(001)-oriented HfTi4N5 surface [Immm], 7.6-Å-thick slab by PBE → near-Fermi-level density of states (DOS, window half-width ≈ 0.2 eV) 0.530 states/eV per atom
(111)-oriented elemental silver surface [Fm-3m], 12.0-Å-thick slab by r2SCAN+rVV10 → near-Fermi-level density of states (DOS, window half-width ≈ 0.2 eV) 0.280 states/eV per atom
MgZnO2 [P3m1], (11-20) surface, 6.6 Å film by PBEsol+D3 → electron affinity (EA) 3.33 eV
In2AlN3 [Imm2], neutral H interstitial, 30-atom cell, from the pure elements by LDA (remark: doubtful: it includes the strain energy of another functional's geometry) → E_form 0.98 eV
(001)-oriented tetragonal tungsten silicide surface, 15.6-Å-thick slab by PBEsol → surface energy per unit area 2.82 J m⁻²
Pt3ZnO6 [Cmmm] by r2SCAN (remark: doubtful: it includes the strain energy of another functional's geometry) → formation energy per atom -0.85 eV atom⁻¹
SrMgO4 [P2_1/c] by PBE → volume per atom 12.5 Å³ per atom
W2SSe3 [P3m1], antimony at the selenium position (site 2 of 3), 1/12 substitution by PBE (remark: doubtful: it includes the strain energy of another functional's geometry) → energy of substitution 2.24 eV
TiSnSe4 [P2/m], freestanding sheet, thickness 1 layer by PBE+D3(BJ) → avg. NN distance r_NN 2.600 angstrom, distance between the outermost atomic planes 3.178 angstrom, a-axis lattice constant 3.594 angstrom, cell length b 6.551 angstrom
Ni [Fm-3m] by PBE → near-Fermi-level density of states (DOS, window half-width ≈ 0.4 eV) 1.473 states/eV per atom, spin polarisation near the Fermi level -67.18 %, largest on-site spin moment 0.676 μB; vs observed: ordered moment = 0.62 μB (for Ni, neutron scattering)
(11-20)-oriented LiBaBi surface [P-6m2], 9.7-Å-thick slab by PBE (remark: doubtful: it includes the strain energy of another functional's geometry) → surface energy per unit area 0.59 J m⁻²
Mo3WS8 [Imm2], neutral sulfur vacancy (site 4 of 4), supercell of 24 atoms by rev-vdW-DF2 → theoretical maximum gap around the Fermi energy 0.367 eV, theoretical energy of the lowest unoccupied state relative to the highest occupied state 0.367 eV
Ta3Nb2Si2C3 [Imm2] by PET-MAD-S 1.6 (machine-learned potential) → volume per atom 13.3 Å³ per atom
SnSi2Ge3 [Imm2], (010) surface, 18.2 Å film, hydrogen-capped by AM05 → theoretical bandgap energy 0.58 eV
BN [Fmm2], sheet, 3 layers by LDA → IP 5.97 eV
(11-20)-oriented Cu2TeSe surface [P-6m2], 10.1-Å-thick slab by r2SCAN+SOC → work function φ 5.23 eV